DFT results

- CsNaBeF4 [P63]: SevenNet-0 (machine-learned potential) polycrystalline shear modulus in the Voigt-Reuss-Hill approximation 9.58 GPa, isotropic Young's modulus in the Voigt–Reuss–Hill (VRH) scheme 25.20 GPa, second-order elastic constant C11 32.21 GPa, second-order elastic constant C12 19.18 GPa, second-order elastic constant C13 15.14 GPa, second-order elastic constant C33 41.83 GPa
- HfTaCN [#160], lattice parameters set to HfZrCN values: DFT (LDA) D(E) averaged from about 0.2 eV below to about 0.2 eV above EF 0.313 states/eV per atom, average band velocity magnitude at EF 7.327 10⁵ m/s
- InAlPSb [#25], -2% equibiaxial strain in (001): DFT (PBE) lowest Γ-point phonon frequency excluding acoustic modes (imaginary reported as negative) 63.29 cm⁻¹
- B₄N₃P [#215]: PET-OMAD-S (machine-learned potential) polycrystalline shear modulus in the Voigt-Reuss-Hill approximation 238.5 GPa, isotropic Young's modulus in the Voigt–Reuss–Hill (VRH) scheme 557.2 GPa, second-order elastic constant C11 533.0 GPa, second-order elastic constant C12 153.6 GPa, second-order elastic constant C44 277.9 GPa, Voigt-Reuss-Hill Poisson ratio ν_VRH 0.168
- VCl₃ [#148], +1% equibiaxial strain in (0001): DFT (r2SCAN) (remark: not the ground state) net spin moment 0.00 μ_B/atom
- epsilon-FeSi [#198], at 12 gigapascals: PET-OMAD-S (machine-learned potential) lowest Γ-point phonon frequency excluding acoustic modes (imaginary reported as negative) 213.2 cm⁻¹
- VAsBr [Cmmm]: HSE03 highest spin magnetic moment among all atomic sites 2.170 μB
- Al6PAs3Sb2 [Pmm2], +2.4% uniaxial strain along [010]: MACE-MPA-0+D3(BJ) (machine-learned potential) average volume per atom 24.3 Å3/atom
- LuScSi₂O₇ [#5], +2.4% equibiaxial strain in (100): DFT (PBEsol) average volume per atom 12.3 Å3/atom
- CaMnSnO4 [Imma]: MACE-MPA-0 (machine-learned potential) average volume per atom 14.3 Å3/atom
- TaBGe₂ [#156]: PET-OMat-S (machine-learned potential) second-order elastic constant C44 31.13 GPa, Voigt-Reuss-Hill Poisson ratio ν_VRH 0.333, polycrystalline longitudinal elastic wave velocity vl 4.188 km s⁻¹, aggregate shear-wave velocity VS 2.093 km s⁻¹, ΘD (elastic) 269.6 K
- WTiSe₄ [#187]: GFN1-xTB (tight binding) average volume per atom 18.8 Å3/atom
- LaSb2AlO6 [R3], at 7.5 GPa: DFT (PBEsol) average volume per atom 12.8 Å3/atom
- Mo₄S₃Se₂Te₃ [#6], +3% equibiaxial strain in (001): PBE+D3(BJ) average volume per atom 21.4 Å3/atom
- zincblende GaP, (001)-plane biaxial strain: -3%, cell clamped out of plane: r²SCAN+D4 calculated Eg 1.56 eV [measured: unstrained GaP (F-43m): band gap = 2.26 eV (approximate)]
- chalcopyrite AgGaS₂: MACE-MPA-0 (machine-learned potential) average volume per atom 22.2 Å3/atom [measured: volume = 21.30 Å³/atom (diffraction)]